In experiments on Na2MoO4 (Fd-3m), the volume is 13.50 Å³/atom (298 K, diffraction). cubic Na2MoO4 was studied in vdW-DF2, where its V/N equals 14.0 Å³/atom.
Y5Pb3 (P6_3/mcm, no. 193) was studied in vdW-DF3-opt2, where its V/N equals 28.8 Å³/atom.
When Ba4Au3Ge20 (Pm-3n) is measured, a = 10.797 Å (clathrate type I, 298 K). Within DFT-LDA, Ba4Au3Ge20 (Pm-3n, no. 223) is found to have a lattice parameter along the a axis of 10.671 Å.
hexagonal CuS was studied in revTPSS, where its calculated E_gap equals 0.00 eV.
Experimentally, SiC (F-43m) has a zone-centre TO phonon of 794 cm⁻¹ (zincblende, 298 K). Within DFT (PBEsol), beta-SiC is found to have a long-wavelength transverse optical (TO) phonon frequency of 787 cm^-1.
In experiments on AlN (P63mc), the band gap is 6.2 eV (wurtzite, 298 K). AlN (at the r2SCAN geometry) was studied in G₀W₀@r2SCAN, where its calculated E_gap equals 6.36 eV.
In experiments on GdIr2 (Fd-3m), the saturation moment per atom is 2.28 μB (cubic Laves). GdIr2 (Fd-3m) was studied in DFT (PBEsol), where its magnetic moment per atom equals 2.34 μ_B/atom.
Measurements on Cu3NbSe4 (P-43m) find a band gap of 2.14 eV (powder, optical absorption). sulvanite Cu3NbSe4 (at the r2SCAN geometry) was studied in DD-RSH-CAM with spin-orbit coupling, where its calculated E_gap equals 2.56 eV.
Within HSE06+D3, Ca3Fe2Si3O12 (Ia-3d, no. 230) is found to have a calculated direct gap Eg^dir of 4.03 eV.
TiOCl (Pmmn, no. 59) was studied in DFT-LDA, where its Ti spin moment equals 0.00 μ_B.
Within HSEsol, spinel FeCr2S4 (Fd-3m, no. 227) is found to have a calculated E_gap of 1.59 eV.
Experimentally, Ni2Si (Pnma) has a volume of 10.87 Å³/atom (diffraction). Within r2SCAN+D3, Ni2Si (Pnma, no. 62) is found to have a V/N of 10.5 Å³/atom.